Simulation summary

| compound | space group | system | functional | result | expt. |
|---|---|---|---|---|---|
| BiAg₃Se₄ | Pc | - | hybrid DFT (HSE06) | theoretical energy band gap 0.00 eV | - |
| Mg₆GeO₈ | Fm3̄m | (001) plane strained biaxially by -0.8% | DFT (r2SCAN) | energy relative to the unstrained structure 1.422 meV atom⁻¹; direction-averaged in-plane stress σip (positive for tension) -2.628 GPa | - |
| Co₂Fe₃Mn | Pm | - | optB88-vdW | total magnetic moment per atom 2.09 μ_B/atom | - |
| tetragonal YOF | P4/nmm | on the lattice of PuOF | PET-OMat-S (machine-learned potential) | wavenumber of the lowest-lying optical phonon at the Brillouin zone centre (negative if imaginary) -36.95 cm^-1 | - |
| tin diselenide | R3̄m | - | vdW-DF2 | cell volume per atom 30.5 A^3/atom | SnSe2 (P-3m1): volume = 25.74 Å³/atom (diffraction) |
| Sn₄Ge₁₀SiC | P1 | (001) plane strained biaxially by -2.25% | GFN1-xTB (tight binding) | cell volume per atom 23.0 A^3/atom | - |
| URhIn | P-62m | - | DFT-LDA | total magnetic moment per atom 0.53 μ_B/atom | - |
| CaCoNi3O8 | R-3m | - | CHGNet 0.3.0 (machine-learned potential) | wavenumber of the lowest-lying optical phonon at the Brillouin zone centre (negative if imaginary) 64.93 cm^-1 | - |
| Sn₃Ag₂Sr | P6/mmm | - | DFT (r2SCAN) | bulk modulus B0 54 GPa | - |
| In₄RuIrBa₂ | Amm2 | - | BLYP | theoretical energy band gap 0.00 eV | - |
| Nb₄W | C2/m | - | DFT-LDA | electronic DOS in a window of about ±0.2 eV centered on the Fermi energy 1.199 states/eV per atom | - |
| V₂TiHfN₄ | Pmm2 | - | DFT (PBEsol) | cell volume per atom 9.5 A^3/atom | - |
| Ga₃In₂As₃Sb₂ | R3m | uniaxially strained by +1.5% along [0001], zero transverse strain | PET-OMat-S+D3(BJ) (machine-learned potential) | energy relative to the unstrained structure 2.013 meV atom⁻¹; stress along the uniaxial loading direction (positive for tension) 1.527 GPa | - |
| Ti6PdSe2 | P-62m | on the lattice of Zr6PdSe2 | hybrid DFT (HSE06) | electronic DOS in a window of about ±0.2 eV centered on the Fermi energy 0.439 states/eV per atom | - |
| ReZnPb₂O₆ | I4/m | - | hybrid DFT (HSE06) | highest spin magnetic moment among all atomic sites 0.918 μB | - |
| Lu2InGaC2O2 | P3m1 | - | DFT (PBEsol) | bulk modulus B0 152 GPa | - |